GeS2 in P3121; PET-MAD-S 1.6 (machine-learned potential) (remark: without LO-TO splitting); maximum zone-center phonon frequency (no LO-TO splitting) 411 1/cm
Al₅P₃As₂ in R3m, #160; PBEsol (remark: without LO-TO splitting); maximum zone-center phonon frequency (no LO-TO splitting) 459 1/cm
TiSiC₂ in R3m, #160; LDA (remark: without LO-TO splitting); maximum zone-center phonon frequency (no LO-TO splitting) 829 1/cm
CuGa₃Sb₂Se₂ in P4̄m2, #115; PET-OMat-S (machine-learned potential) (remark: without LO-TO splitting); maximum zone-center phonon frequency (no LO-TO splitting) 227 1/cm
rock-salt GaTe in Fm-3m; r2SCAN (remark: without LO-TO splitting); maximum zone-center phonon frequency (no LO-TO splitting) 68 1/cm; vs experiment: GaTe (C2/m): highest zone-centre phonon = 284 cm⁻¹ (Raman scattering)
K₃ScCl₆ in R3̄, #148, uniaxial [0001] strain of +0.8%; HSE12 (remark: without LO-TO splitting); maximum zone-center phonon frequency (no LO-TO splitting) 285 1/cm
Al₃P₂As in I4̄m2, #119, biaxially strained by +1.5% in the (001) plane, cell otherwise fixed; PET-OMat-S (machine-learned potential) (remark: without LO-TO splitting); maximum zone-center phonon frequency (no LO-TO splitting) 417 1/cm
Ti₂CoAl₃ in R3̄m, #166; SevenNet-0 (machine-learned potential) (remark: without LO-TO splitting); maximum zone-center phonon frequency (no LO-TO splitting) 509 1/cm
CdBe₂S₃ in I4̄m2, #119; PBEsol (remark: without LO-TO splitting); maximum zone-center phonon frequency (no LO-TO splitting) 605 1/cm
Rb₄H₄TeSSe₂ in Cm, #8; PBEsol (remark: without LO-TO splitting); maximum zone-center phonon frequency (no LO-TO splitting) 2501 1/cm
HgBeZn₂S₂Se₂ in P2, #3, +1.5% shear deformation between [001] and [010]; HSE06 (remark: without LO-TO splitting); maximum zone-center phonon frequency (no LO-TO splitting) 469 1/cm
HgCd₃Se₂Te₂ in Cmm2, #35; PBEsol (remark: without LO-TO splitting); maximum zone-center phonon frequency (no LO-TO splitting) 175 1/cm
K₂HfF₄BrCl in Cm, #8; PBEsol (remark: without LO-TO splitting); maximum zone-center phonon frequency (no LO-TO splitting) 568 1/cm
MnInSn in I4mm, #107; HSE06 (remark: without LO-TO splitting); maximum zone-center phonon frequency (no LO-TO splitting) 157 1/cm
Na₆In₂As₃P in Cm, #8; PET-OMat-S (machine-learned potential) (remark: without LO-TO splitting); maximum zone-center phonon frequency (no LO-TO splitting) 256 1/cm
NiAs-type PtSn in P6₃/mmc, #194, biaxially strained by +1.6% in the (112̄0) plane, cell otherwise fixed; r2SCAN (remark: without LO-TO splitting); maximum zone-center phonon frequency (no LO-TO splitting) 168 1/cm
Ge₂P₂Te₅ in P3̄m1, #164; r2SCAN+rVV10 (remark: without LO-TO splitting); maximum zone-center phonon frequency (no LO-TO splitting) 272 1/cm
ZrOsIrAl in F4̄3m, #216; PET-OMAD-S+D3(BJ) (machine-learned potential) (remark: without LO-TO splitting); maximum zone-center phonon frequency (no LO-TO splitting) 300 1/cm
CdHg₃Zn₄S₈ in P3m1, #156; r2SCAN (remark: without LO-TO splitting); maximum zone-center phonon frequency (no LO-TO splitting) 335 1/cm
Al5P4Sb in R3m, -0.5% biaxial strain in the (0001) plane; r2SCAN (remark: without LO-TO splitting); maximum zone-center phonon frequency (no LO-TO splitting) 466 1/cm
Au₅Ge in C2/m, #12; r2SCAN (remark: without LO-TO splitting); maximum zone-center phonon frequency (no LO-TO splitting) 126 1/cm
Ga₇AlP₈ in R3m, #160; PBEsol (remark: without LO-TO splitting); maximum zone-center phonon frequency (no LO-TO splitting) 455 1/cm
A15 V₃Ir, uniaxial [001] strain of +3%; PBEsol (remark: without LO-TO splitting); maximum zone-center phonon frequency (no LO-TO splitting) 335 1/cm
LiAg₂Ge in Fm3̄m, #225; PBEsol (remark: without LO-TO splitting); maximum zone-center phonon frequency (no LO-TO splitting) 327 1/cm